Computed values

trigonal MgLi2S2 [P-3m1, #164] was studied in r2SCANh, where its calculated energy band gap equals 4.53 eV.
Within r2SCAN+rVV10, Ag5SbS4Cl2 [Amm2] is found to have a calculated energy band gap of 0.99 eV.
Sr2La2MoO8 [P-1] was studied in r²SCAN, where its calculated energy band gap equals 2.42 eV.
Within r²SCAN, tetragonal V4LiO5 [I4/m, #87] is found to have a calculated energy band gap of 0.00 eV.
Within HSE, monoclinic PdNi2S6 [P21/c, #14] is found to have a calculated energy band gap of 1.44 eV.
Within vdW-DF3-opt2, cubic IrSnBr [P213, #198] is found to have a calculated energy band gap of 1.14 eV.
tetragonal NbBaLiO4 [P4/nmm, #129] was studied in r²SCAN, where its calculated energy band gap equals 2.06 eV.
KMgAlP2 [Cmme] was studied in LAK, where its calculated energy band gap equals 2.27 eV.
Pt2ZrS6 [P-31m] was studied in HSE, where its calculated energy band gap equals 1.97 eV.
Within HSE, monoclinic Y3O3ICl2 [C2/m, #12] is found to have a calculated energy band gap of 5.62 eV.
Within GW (G0W0@r2SCAN), MgAl2S4 [I-4] (start: r²SCAN) is found to have a calculated energy band gap of 5.35 eV. When MgAl2S4 (Pnma) is measured, the optical gap is 4.33 eV (at 13 K, by optical absorption, on a single crystal).
tetragonal GdKTe4 [P4/nbm, #125] was studied in r2SCAN+rVV10, where its calculated energy band gap equals 0.45 eV.
AgBiOSe [P4/nmm] was studied in HSE, where its calculated energy band gap equals 1.18 eV. Experimentally, AgBiOSe (P4/nmm) has a band gap of 0.96 eV (powder, optical characterization).
Within HSE, triclinic PbLiBO3 [P-1, #2] is found to have a calculated energy band gap of 4.16 eV.
Within HSEsol, tetragonal MgCs2Br4 [I4/mmm, #139] is found to have a calculated energy band gap of 5.00 eV.
Within HSE, Cs2PbTa2O7 [Fmm2] is found to have a calculated energy band gap of 3.99 eV.
Within HSE, Cs3Ag3Bi2 [I-43m] is found to have a calculated energy band gap of 0.49 eV.
Within GGA-PBE, orthorhombic VNaCl3 [Cmcm, #63] is found to have a calculated energy band gap of 1.55 eV.
hexagonal lithium peroxide [P63/mmc, #194] was studied in HSE, where its calculated energy band gap equals 4.44 eV. In the lab, it shows an optical gap of 3.0 eV (powder, 295 K, UV/Vis diffuse reflectance).
Within DD-r2SCANH with spin-orbit coupling, orthorhombic AuLiNa2O2 [Fmmm, #69] is found to have a calculated energy band gap of 4.30 eV.
Within r2SCAN+U, rhombohedral U2NaO6 [R3, #146] is found to have a calculated energy band gap of 1.52 eV.
Li2O [Fm-3m] was studied in GW (G0W0@HSE06), where its calculated energy band gap equals 8.64 eV. When it is measured, the band gap is 8.0 eV.
Within HSE, rhombohedral TaBiRa2O6 [R-3m, #166] is found to have a calculated energy band gap of 2.89 eV.
Within HSE, monoclinic K3NCl6 [C2/m, #12] is found to have a calculated energy band gap of 3.87 eV.